DFT results

* CoNiO4, sheet, uniaxial ε = +2% along the shortest lattice translation: HSE06 magnetization M 0.17 Bohr magnetons per atom
* SnSb2Te4, sheet: GLLB-SC theoretical energy gap 1.06 eV
* rhombohedral ordered Ga0.75Al0.25As0.25Sb0.75 [R3m], +3% biaxial strain parallel to (0001): PBEsol a 4.379 Å, c-axis length 40.98 Å, mass per unit volume 4.951 g/cc, average nearest-neighbor distance 2.601 Å, min. Ga–1NN distance 2.473 Å, longest Ga bond length in the first coordination shell 2.670 Å
* AlB2-type LuB2 [P6/mmm]: PBEsol (remark: without LO-TO splitting) highest-frequency Γ mode without LO–TO splitting 696 cm⁻¹
* orthorhombic MoTeO4 [Cmmm]: TPSS magnetization M 0.33 Bohr magnetons per atom
* SnNBr, sheet: PBE mean in-plane stiffness (2D Young's modulus) 112.3 N/m
* orthorhombic CoAu2Ag [Pmm2], +1% biaxial strain parallel to (001): EAM (force field) strain energy per atom 1.731 meV/atom, mean biaxial stress (tension positive) 1.777 GPa
* cubic InP [F-43m], uniaxially strained by +2% along [111], zero transverse strain: PET-MAD-S 1.6+D3(BJ) (machine-learned potential) (remark: without LO-TO splitting) highest-frequency Γ mode without LO–TO splitting 291 cm⁻¹; vs experimental value: unstrained InP (zinc blende (B3), F-43m): highest zone-centre phonon = 306.9 cm⁻¹ (confocal micro-Raman)